Computed values

Q: What does DFT (PBEsol) give for Ti$_4$Ta$_4$SiGe$_3$ (Amm2) (under biaxial strain of +2.4% in the (100) plane)?
A: The lattice constant a is 5.265 Å, the lattice constant b is 5.441 Å, the lattice constant c is 14.42 Å, the density is 9.338 g/cm³, the mean distance to the nearest neighbour is 2.646 Å and the shortest distance from Ge to its first shell of neighbours is 2.651 Å.

Task: estimate the rVV10 result for NbS$_2$ (niobium(IV) sulfide) (R$\bar{3}$m) (under biaxial strain of -1% in the (0001) plane) (remark: without LO-TO splitting).
Answer: highest zone-center phonon 384 cm⁻¹
Experimentally, unstrained NbS2 (3-layer polytype, R3m) has a highest zone-centre phonon of 450 cm⁻¹ (Raman spectroscopy).

Task: estimate the DFT-LDA result for Ga$_4$CO$_4$ (I$\bar{4}$).
Answer: formation energy -1.56 eV per atom

Q: What does DFT-LDA give for Ga$_2$GeTe (I$\bar{4}$2d)?
A: The lowest optical phonon at the zone centre (negative if imaginary) is 56.06 cm⁻¹.

Task: estimate the HSE06 hybrid DFT result for Ba$_2$MgCrO$_6$ (Fm$\bar{3}$m).
Answer: calculated band gap 1.69 eV

Task: estimate the r2SCAN+D3(BJ) result for scheelite-type YVO4 (I41/a).
Answer: volume 11.7 Å³ per atom
Experiment gives YVO4 (I41/amd) a volume of 13.28 Å³/atom (diffraction).

Q: What does DFT-LDA give for TiNb$_2$RuN$_2$ (Imm2) (with the lattice vectors of TiMo$_2$RuN$_2$)?
A: The density of states within about 0.2 eV of the Fermi level is 0.465 states/eV per atom.

Q: What does r2SCAN-L give for Al$_2$GaB$_6$ (R$\bar{3}$m)?
A: The density of states within about 0.4 eV of the Fermi level is 0.129 states/eV per atom and the energy of mixing from AlB2 and GaB2 in the P6/mmm structure is 18.62 meV/atom.

Q: What does HSE06 hybrid DFT give for HfRhPdZn (I$\bar{4}$m2) (with the lattice vectors of HfRhNiZn)?
A: The density of states within about 0.2 eV of the Fermi level is 0.238 states/eV per atom and the mean Fermi velocity is 8.184 10⁵ m/s.

Task: estimate the MACE-MPA-0 (machine-learned potential) result for SbInS$_3$ (R3c).
Answer: lowest optical phonon at the zone centre (negative if imaginary) 36.07 cm⁻¹

Q: What does MACE-MPA-0 (machine-learned potential) give for ordered ScSb$_{0.2}$P$_{0.8}$ (Immm)?
A: The shear modulus (Hill average) is 57.35 GPa, the Young's modulus (Hill average) is 141.6 GPa, the Poisson's ratio (Hill average) is 0.235, the longitudinal speed of sound in a polycrystal is 6.521 km/s, the transverse speed of sound in a polycrystal is 3.838 km/s and the elastic Debye temperature is 466.0 K.

Task: estimate the BEEF-vdW result for PbZn$_3$Se$_3$Te (P3m1).
Answer: electron effective mass 0.84 electron masses